DFT results

CsRbLi2I4 in Imm2, +2% biaxial strain in the (100) plane, other dimensions held; r2SCAN (remark: without LO-TO splitting); ω_max(Γ): 309 cm^-1
Pt2CuAl in Pmmm, #47; MACE-MPA-0 (machine-learned potential) (remark: without LO-TO splitting); ω_max(Γ): 257 cm^-1
H2SeCl in P1, #1; HSE06+D3(BJ) (remark: without LO-TO splitting); ω_max(Γ): 2586 cm^-1
orthorhombic BaSi2 in Pnma, +1.5% uniaxial strain along [001], other dimensions held; r2SCAN (remark: without LO-TO splitting); ω_max(Γ): 503 cm^-1 [expt.: BaSi2 (orthorhombic, Pnma): highest zone-centre phonon = 486 cm⁻¹ (film, Raman microscopy)]
Ga3AlP3As in R3m, #160; PET-OMat-S (machine-learned potential) (remark: without LO-TO splitting); ω_max(Γ): 430 cm^-1
zinc-blende AlSb, [110] axis strained uniaxially by +2%; PET-MAD-S 1.6 (machine-learned potential) (remark: without LO-TO splitting); ω_max(Γ): 306 cm^-1 [expt.: unstrained AlSb (F-43m): highest zone-centre phonon = 319 cm⁻¹ (infrared reststrahlen reflectivity)]
2H delafossite YCuO2, shear strain of +2.4% between the [11-20] and [1-100] directions; r2SCAN (remark: without LO-TO splitting); ω_max(Γ): 734 cm^-1
OsGaOCl4 in C2/m, #12; rVV10 (remark: without LO-TO splitting); ω_max(Γ): 785 cm^-1
YInS3 in Cmc21, #36; rVV10 (remark: without LO-TO splitting); ω_max(Γ): 340 cm^-1
Ti2Rh in I4/mmm, -0.5% biaxial strain in the (100) plane; PBEsol (remark: without LO-TO splitting); ω_max(Γ): 349 cm^-1
Pd3In in Pm-3m, #221; PBEsol (remark: without LO-TO splitting); ω_max(Γ): 204 cm^-1
rhombohedral Ca3SiO5 in R3m, #160, -2.4% biaxial strain parallel to (10-10); r2SCAN (remark: without LO-TO splitting); ω_max(Γ): 1004 cm^-1
MgScPtRh in F-43m, #216; LDA (remark: without LO-TO splitting); ω_max(Γ): 309 cm^-1
CaPbTe2 in R-3m; PBEsol (remark: without LO-TO splitting); ω_max(Γ): 176 cm^-1
ScBrI2 in C2/m, #12, external pressure of 3 GPa; LDA (remark: without LO-TO splitting); ω_max(Γ): 291 cm^-1
cubic CsCdCl3 in Pm-3m, +4.5% biaxial strain in the (001) plane, other dimensions held; PBEsol (remark: without LO-TO splitting); ω_max(Γ): 221 cm^-1
Ta2Sn2S7Se in P3m1; rVV10 (remark: without LO-TO splitting); ω_max(Γ): 355 cm^-1
TaPO5 in P4/nmm, #129; r2SCAN (remark: without LO-TO splitting); ω_max(Γ): 1184 cm^-1
Ti2TaSn in Ama2, #40; PBEsol (remark: without LO-TO splitting); ω_max(Γ): 294 cm^-1
Sc2GaAl2N5 in R-3m, #166; r2SCAN (remark: without LO-TO splitting); ω_max(Γ): 765 cm^-1
Au2HgSiTe4 in I-42m, #121; MACE-MPA-0 (machine-learned potential) (remark: without LO-TO splitting); ω_max(Γ): 271 cm^-1
CaZrV2O8 in I-4m2; r2SCAN (remark: without LO-TO splitting); ω_max(Γ): 921 cm^-1
CV2 in P-3m1, #164, [0001] axis strained uniaxially by +3%; AM05 (remark: without LO-TO splitting); ω_max(Γ): 697 cm^-1
LuLi5F8 in I-4m2, #119; r2SCAN (remark: without LO-TO splitting); ω_max(Γ): 566 cm^-1
In3Ga2As2P3 in R3m; GAM (remark: without LO-TO splitting); ω_max(Γ): 340 cm^-1
MoRu2Ni in P-6m2, #187; HSEsol (remark: without LO-TO splitting); ω_max(Γ): 247 cm^-1
Zn2Cd2SeS3 in P1; Stillinger-Weber (force field) (remark: without LO-TO splitting); ω_max(Γ): 466 cm^-1
BeHg4Se5 in I-4, -2% biaxial strain in the (001) plane; PET-OMAD-S (machine-learned potential) (remark: without LO-TO splitting); ω_max(Γ): 454 cm^-1
Ti3Ru in Immm, #71, -2% biaxial strain parallel to (001); PET-MAD-S 1.6 (machine-learned potential) (remark: without LO-TO splitting); ω_max(Γ): 295 cm^-1
NbRuIrCo in Pmmm, #47, -0.8% biaxial strain parallel to (001); r2SCAN (remark: without LO-TO splitting); ω_max(Γ): 213 cm^-1
Cd3SnSe4 in I-42m, #121; PET-OMAD-S (machine-learned potential) (remark: without LO-TO splitting); ω_max(Γ): 178 cm^-1
B3 TiN; PBEsol (remark: without LO-TO splitting); ω_max(Γ): 568 cm^-1